Computed values

- Ca6MgTl (R-3m, no. 166), biaxially strained by +3% in the (0001) plane: SevenNet-l3i5 (machine-learned potential) elastic strain energy 7.602 meV per atom, mean in-plane stress (negative in compression) 1.131 GPa
- ordered Ge0.5Si0.5O2 (P2, no. 3), -1% [001] uniaxial strain: GGA-PBEsol static εr 5.6
- CrCoSeTe, 2D form: revPBE (remark: doubtful) DOS within ~0.2 eV of EF 0.470 states/eV per atom, spin polarization near EF 71.93 %, highest spin moment of any atom 2.464 μ_B
- δ′-NbN (P6_3/mmc, no. 194): optB86b-vdW DOS within ~0.2 eV of EF 0.197 states/eV per atom, mean Fermi velocity ⟨vF⟩ 4.562 10⁵ m/s
- Li2TaNbO6 (R3, no. 146), biaxially strained by +2% in the (0001) plane: GGA-PBE elastic strain energy 5.091 meV per atom, mean in-plane stress (negative in compression) 3.969 GPa
- WMoCuAl5 (P4/mmm, no. 123), biaxially strained by -0.8% in the (001) plane: GGA-PBE lattice constant a 3.744 Å, length of lattice vector c 8.313 Å, density 6.813 g/cc, mean nearest-neighbour distance 2.648 Å, shortest W–neighbor distance in the first coordination shell 2.648 Å, largest W–ligand distance in the first coordination shell 2.729 Å
- Zn5S3SeTe (Imm2), -1% biaxial strain in the (001) plane: HSE calculated energy band gap 2.04 eV
- C15 RbBi2: GGA-PBE (remark: doubtful: it includes the strain energy of another functional's geometry) formation energy -0.27 eV atom⁻¹
- SnPbSTe (R3m, no. 160): LDA atomic volume 35.1 Å³ per atom
- ordered AlAs0.5Sb0.5 (P3m1, no. 156): GGA-PBE atomic volume 26.7 Å³ per atom
- Lu2Si2O7 (Fd-3m, no. 227): GGA-PBEsol calculated energy band gap 5.02 eV [expt.: Lu2Si2O7 (C2/m): optical gap = 7.15 eV (10 K, exciton peak in synchrotron VUV luminescence excitation)]
- FeB2 (Pnma, no. 62), (010) in-plane biaxial strain of +2%, no out-of-plane cell relaxation: GW (G₀W₀@PBE) calculated energy band gap 0.52 eV
- LiNbO3-type MgSiO3: rigid-ion Morse (force field) bulk modulus B0 208 GPa [expt.: MgSiO3 (ilmenite): bulk modulus = 212 GPa (isothermal)]
- PbSiP2 (P3m1, no. 156), biaxially strained by -0.5% in the (0001) plane: PBE+D3(BJ) strain perpendicular to the (0001) plane 0.118 %
- β-TaNO: GGA-PBEsol (remark: doubtful) mh* (harmonic average over directions) 1.206 m0
- MgO (F-43m): GW (G₀W₀@PBE) calculated energy band gap 5.77 eV [expt.: MgO (phase not stated): band gap = 7.8 eV (bulk value, approximate)]
- In3PAs2 (P3m1, no. 156), biaxially strained by +1.5% in the (0001) plane: RPBE atomic volume 30.5 Å³ per atom
- B2 LiHg, +0.75% [110] uniaxial strain: GGA-PBEsol lowest ω_opt(Γ) (< 0 if imaginary) 277.3 cm⁻¹
- CdS (P6_3/mmc, no. 194): GGA-PBEsol atomic volume 20.1 Å³ per atom [expt.: CdS (F-43m): volume = 24.81 Å³/atom (diffraction)]
- ordered Sn0.5Ge0.5 (P6_3/mmc, no. 194): GFN1-xTB (tight binding) (remark: doubtful: it relaxed to a cell whose proportions differ from the given one's by over 8%) atomic volume 21.4 Å³ per atom
- HfCo3B2 (R-3m): GGA-PBE atomic volume 10.1 Å³ per atom [expt.: HfCo3B2 (P6/mmm): volume = 10.27 Å³/atom (diffraction)]
- SrAg5 (P6/mmm, no. 191): GGA-PBEsol D(EF) 0.426 states/eV per atom
- β-HGaO2 (Pmn21): GW (G₀W₀@PBE) calculated smallest valence-to-conduction band gap at the same k-point 5.403 eV [expt.: HGaO2 (Pnma): band gap = 5.27 eV (film)]
- In4GeTe7 (P-3m1): rev-vdW-DF2 DOS within ~0.4 eV of EF 0.389 states/eV per atom
- Hf2GeSiO8 (Pm, no. 6), with the lattice vectors of Hf2SnSiO8: PW91 calculated smallest valence-to-conduction band gap at the same k-point 1.920 eV
- KSrBr3 (P4/mbm), on the lattice of KSrCl3: PBE+D3+SOC calculated smallest valence-to-conduction band gap at the same k-point 4.103 eV
- PbSiCl6 (P312, no. 149), +1.5% [11-20]/[0001] shear strain: r²SCAN (remark: doubtful) mh* (harmonic average over directions) 2.788 m0
- ordered Sn0.5Si0.5C (P-4m2, no. 115), biaxially strained by +1.6% in the (001) plane: PBE0 calculated energy band gap 2.95 eV
- Sc2GaN3 (P-3m1), at 3 GPa: GGA-PBE lowest ω_opt(Γ) (< 0 if imaginary) 115.1 cm⁻¹
- ScTaO4 (P-4m2, no. 115): GGA-PBE mh* (harmonic average over directions) 1.216 m0
- K2SeBr6 (Fm-3m, no. 225): GGA-PBEsol calculated energy band gap 1.47 eV
- CuS (P4_2/mmc, no. 131), -3% [110] uniaxial strain: r²SCAN lattice constant a 3.443 Å, length of lattice vector c 6.019 Å, density 4.458 g/cc, mean nearest-neighbour distance 2.286 Å, shortest S–neighbor distance in the first coordination shell 2.286 Å, largest S–ligand distance in the first coordination shell 2.286 Å [expt.: unstrained CuS (covellite, P63/mmc): density = 4.671 g/cm³ (synthetic material, specific gravity)]